| Crystal | Symmetry | Case | Theory | Remark | Magnetic moment per atom [μB/atom] | measured |
|---|---|---|---|---|---|---|
| tetragonal Al2CrMn | P4/mmm, #123 | - | HSEsol | - | 1.77 | - |
| tetragonal Co8Ir | I4/mmm, #139 | at 8 GPa | DFT (r2SCAN) | - | 1.75 | - |
| MnO3Ti-II | - | -2.4% biaxial strain in the (0001) plane | LAK | - | 0.00 | - |
| AmIO | - | nanosheet | PBEsol+U | - | 2.00 | - |
| NaCrSe2 | P-3m1 | - | optPBE-vdW | - | 0.75 | NaCrSe2 (R-3m): saturation moment per atom = 0.75 μB (single crystal, in a saturating field, 2 K, SQUID magnetometry) |
| L12 ErPt3 | - | - | hybrid DFT (HSE06) | - | 0.79 | - |
| trigonal BiCr2Te6 | P-31m, #162 | spins alternating (0001) planes | hybrid DFT (HSE06) | - | 0.00 | - |
| monoclinic CrNi10W | Cm, #8 | - | mBEEF | doubtful | 0.56 | - |